| Compound | Symmetry | Case | experimental value | Method | Calculated bandgap [eV] |
|---|---|---|---|---|---|
| ScVO4 | P2/c | -1.6% uniaxial strain along [010] | unstrained ScVO4 (I41/amd): optical gap 3.49 eV (77 K, lowest band of the luminescence excitation spectrum) | DFT (LDA) | 1.79 |